Ba2MnZn2P2O2 (#139), fixed Ba2MnZn2As2O2 cell | DFT-r2SCAN (remark: without LO-TO splitting) | top zone-centre optical mode 391 cm-1
Cu2MgSnS2Se2 (#5) | DFT-PBEsol (remark: without LO-TO splitting) | top zone-centre optical mode 346 cm-1
K3ClBr2 (#164) | DFT-PBEsol (remark: without LO-TO splitting) | top zone-centre optical mode 164 cm-1
Mo2P3 (#187), under biaxial strain of +1.5% in the (0001) plane | DFT-r2SCAN (remark: without LO-TO splitting) | top zone-centre optical mode 558 cm-1
KLaO2 (P63/mmc) | DFT-r2SCAN (remark: without LO-TO splitting) | top zone-centre optical mode 443 cm-1
H4NF (#215), strained +1.5% in shear between [110] and [001] | DFT-PBEsol (remark: without LO-TO splitting) | top zone-centre optical mode 3011 cm-1; vs expt.: unstrained H4NF (P63mc): highest zone-centre phonon 2876 cm⁻¹ (powder, Raman spectroscopy)
Pd9Al2Cd (#164), fixed Pd9CdIn2 cell | DFT-r2SCAN (remark: without LO-TO splitting) | top zone-centre optical mode 200 cm-1
In2BPSb2 (I-4m2) | PET-OMAD-S (machine-learned potential) (remark: without LO-TO splitting) | top zone-centre optical mode 481 cm-1
SbNTe (#14), under biaxial strain of +3% in the (001) plane | rVV10 (remark: without LO-TO splitting) | top zone-centre optical mode 2291 cm-1
Ba4Zn (I4/m) | DFT-r2SCAN (remark: without LO-TO splitting) | top zone-centre optical mode 97 cm-1
Y2CBr2 (#166) | PET-MAD-S 1.6+D3(BJ) (machine-learned potential) (remark: without LO-TO splitting) | top zone-centre optical mode 501 cm-1
TaRhGe (#216) | DFT-PBEsol (remark: without LO-TO splitting) | top zone-centre optical mode 242 cm-1